At the hybrid DFT (HSE06) level, copper indium ditelluride (No. 31) shows a theoretical minimum direct energy gap of 0.318 eV and a directionally averaged hole effective mass (harmonic mean) of 0.391 mₑ. When CuInTe2 (I-42d) is measured, the band gap is 0.95 eV. When CuInTe2 (I-42d) is measured, the hole mass is 0.78 m_e (single crystal, density-of-states mass from hole concentration against temperature).
At the DD-RSH-CAM level, Li$_{4}$OBr$_{2}$ (No. 139) ([110] axis strained by +2.25%, remaining dimensions unchanged) shows a theoretical minimum direct energy gap of 7.722 eV.